First-principles data

[BLYP] Cs2KMnF6 [Fm-3m]: unit cell dimension a = 9.307 angstrom; vs lab value: a = 9.067 Å (single crystal, single-crystal X-ray diffraction)
[PBE+D3] cadmium germanium phosphide chalcopyrite: unit cell dimension a = 5.736 angstrom, c lattice constant = 10.813 angstrom; vs lab value: a = 5.741, c = 10.775 Å (chalcopyrite, 298 K)